Calculated properties

We ran evGW@r2SCAN on an Al substitutional on Ga (site 3 of 4) in ordered GaP0.5As0.5 [P1] (+2% biaxial strain in the (010) plane (cubic {110}), 1 in 16 substituted) and found that its computed largest energy gap near the Fermi level is 1.839 eV and its computed electronic gap between occupied and empty levels is 1.839 eV. Experiment gives undoped GaP0.5As0.5 (alloy, F-43m) a band gap of 2.05 eV. We ran M06-SX on Ra2ZnBi2 [C2/c] and found that its computed largest energy gap near the Fermi level is 0.553 eV and its computed electronic gap between occupied and empty levels is 0.553 eV. We ran HSE on the neutral Mo vacancy in RbLaMo2O8 [P4/nnc] (24-atom simulation cell) and found that its computed largest energy gap near the Fermi level is 1.826 eV, its computed electronic gap between occupied and empty levels is 1.826 eV, its net spin magnetisation per cell is 2 μB and its maximum spin magnetic moment on a single atom is 0.344 μB. When Nb substituting for Pt in PtN2 [Pa-3] (1 in 8) is calculated with HSE, the computed largest energy gap near the Fermi level is 1.005 eV, the computed electronic gap between occupied and empty levels is 1.005 eV, the net spin magnetisation per cell is 1 μB and the maximum spin magnetic moment on a single atom is 0.756 μB. When S substituting for As in Ga6P4AsSb [Pm] (1 in 4) is calculated with HSE, the computed largest energy gap near the Fermi level is 1.117 eV and the computed electronic gap between occupied and empty levels is 0.000 eV. We ran DD-RSH-CAM on a Se substitutional on W in BaWO4 [C2/c] (1 out of 4) and found that its computed largest energy gap near the Fermi level is 8.549 eV and its computed electronic gap between occupied and empty levels is 8.549 eV. When a Si substitutional on B in NaBC [P63/mmc] (1 out of 18) is calculated with HSE, the computed largest energy gap near the Fermi level is 1.388 eV and the computed electronic gap between occupied and empty levels is 0.000 eV. We ran r2SCAN+rVV10 on Cs2InCrI6 [Fm-3m] (remark: not the ground state) and found that its computed largest energy gap near the Fermi level is 0.475 eV and its computed electronic gap between occupied and empty levels is 0.475 eV. We ran GGA-PBEsol on Cs2RbK2CuSb2 [R-3m] and found that its computed largest energy gap near the Fermi level is 1.032 eV and its computed electronic gap between occupied and empty levels is 1.032 eV. When an Al substitutional on Cd in Rb2CaCdF6 [Fm-3m] (1 out of 4) is calculated with rMS-RPBEl, the computed largest energy gap near the Fermi level is 5.675 eV and the computed electronic gap between occupied and empty levels is 0.000 eV. When BiGaO3 [P21/c] is calculated with HSE03, the computed largest energy gap near the Fermi level is 3.950 eV and the computed electronic gap between occupied and empty levels is 3.950 eV. We ran HSE on ordered Cs0.25Rb0.25K0.5Cl [P2/m] and found that its computed largest energy gap near the Fermi level is 6.235 eV and its computed electronic gap between occupied and empty levels is 6.235 eV. We ran DSH on GaAs and found that its computed largest energy gap near the Fermi level is 1.689 eV and its computed electronic gap between occupied and empty levels is 1.689 eV. Experimentally, it has a band gap of 1.42 eV (cubic, direct). We ran HSE on a Cl substitutional on Se in Ga2SSeTe [Cm] (1 out of 6) (remark: doubtful: this method may have relaxed the cell to another structure than the given one) and found that its computed largest energy gap near the Fermi level is 1.040 eV. When the neutral O vacancy in PbO [I4/m] (24-atom simulation cell) is calculated with HSE, the computed largest energy gap near the Fermi level is 1.048 eV and the computed electronic gap between occupied and empty levels is 0.922 eV. Measurements on undoped PbO (phase not stated) find a band gap of 2.0 eV. We ran HSEsol on orthorhombic SiS2 [Ibam] and found that its computed largest energy gap near the Fermi level is 3.785 eV and its computed electronic gap between occupied and empty levels is 3.785 eV. We ran r²SCAN on a S substitutional on O in CuBiO2 [Immm] (1 out of 16) and found that its computed largest energy gap near the Fermi level is 0.948 eV and its computed electronic gap between occupied and empty levels is 0.948 eV. When a Br substitutional on S in Be3ZnS2Se2 [Cmm2] (1 out of 8) is calculated with vdW-DF3-opt1, the computed largest energy gap near the Fermi level is 2.485 eV and the computed electronic gap between occupied and empty levels is 0.000 eV. When Y substituting for Sb (site 1 of 2) in hexagonal GeSb4Te7 [P-3m1] (1 in 12) is calculated with r2SCAN+rVV10, the computed largest energy gap near the Fermi level is 0.541 eV and the computed electronic gap between occupied and empty levels is 0.541 eV. In experiments on GeSb4Te7 (amorphous), the optical gap is 0.5 eV (film, optical transmission). When the neutral Al vacancy (site 2 of 2) in LaFeAl2O6 [R3] (40-atom simulation cell) is calculated with DD-r2SCANH (remark: not the ground state), the computed largest energy gap near the Fermi level is 1.988 eV, the computed electronic gap between occupied and empty levels is 1.988 eV, the net spin magnetisation per cell is 17 μB and the maximum spin magnetic moment on a single atom is 4.168 μB. When a neutral I-on-Cu antisite in a sheet of CuI (36-atom cell) is calculated with DFT-LDA (remark: doubtful: the moment doesn't fit the electron count, so bands are partly filled on this k-mesh), the computed largest energy gap near the Fermi level is 1.790 eV and the computed electronic gap between occupied and empty levels is 0.000 eV. When Ba3SiO5 [I4/mcm] is calculated with GW (G₀W₀@HSE06), the computed largest energy gap near the Fermi level is 5.586 eV and the computed electronic gap between occupied and empty levels is 5.586 eV. We ran HSE on a Rh substitutional on Hg in coloradoite (HgTe) (1 out of 16) (remark: doubtful) and found that its computed largest energy gap near the Fermi level is 0.217 eV, its computed electronic gap between occupied and empty levels is 0.217 eV, its net spin magnetisation per cell is 1 μB and its maximum spin magnetic moment on a single atom is 0.495 μB. Measurements on undoped HgTe (F-43m) find a band gap of 0 eV (a semimetal, at an unstated temperature). We ran mTASK on InGaSe2 [Pmma] and found that its computed largest energy gap near the Fermi level is 2.019 eV and its computed electronic gap between occupied and empty levels is 2.019 eV. We ran DFT-LDA on PbZnSe2 [P63mc] and found that its computed largest energy gap near the Fermi level is 0.565 eV and its computed electronic gap between occupied and empty levels is 0.565 eV. When a Te substitutional on Br (site 2 of 2) in RbK2SbBr6 [R3] (1 out of 18) is calculated with HSE, the computed largest energy gap near the Fermi level is 1.637 eV, the computed electronic gap between occupied and empty levels is 1.478 eV, the net spin magnetisation per cell is 1 μB and the maximum spin magnetic moment on a single atom is 0.531 μB. When a P substitutional on O (next to 1 Ge and 2 Zr) in Zr2TiGeO8 [Cmmm] (1 out of 32) is calculated with HSE, the computed largest energy gap near the Fermi level is 1.549 eV, the computed electronic gap between occupied and empty levels is 1.549 eV, the net spin magnetisation per cell is 1 μB and the maximum spin magnetic moment on a single atom is 0.419 μB. When a neutral Co interstitial in BaCoS2O8 [C2/m] (36-atom cell) is calculated with HSE, the computed largest energy gap near the Fermi level is 1.025 eV, the computed electronic gap between occupied and empty levels is 0.259 eV, the net spin magnetisation per cell is 10 μB and the maximum spin magnetic moment on a single atom is 2.659 μB. When a Ge substitutional on In in In2SnO5 [Cmcm] (1 out of 8) is calculated with HSE, the computed largest energy gap near the Fermi level is 2.524 eV and the computed electronic gap between occupied and empty levels is 0.000 eV. When a Mn substitutional on Sc (site 2 of 2) in Y3ScO6 [R-3] (1 out of 4) is calculated with HSE (remark: doubtful), the computed largest energy gap near the Fermi level is 3.379 eV. When the neutral Na vacancy in KNa2Ag3P2 [R-3m] (32-atom simulation cell) is calculated with DFT-LDA, the computed largest energy gap near the Fermi level is 0.460 eV and the computed electronic gap between occupied and empty levels is 0.000 eV. We ran HSE on a Ga substitutional on In (site 2 of 4) in ordered InAs0.5Sb0.5 [P1] (1 out of 16) and found that its computed largest energy gap near the Fermi level is 0.212 eV and its computed electronic gap between occupied and empty levels is 0.212 eV. As measured, InAs0.5Sb0.5 (alloy, zinc blende, F-43m) has a band gap of 0.11 eV (film, 5 K, magneto-infrared transmission).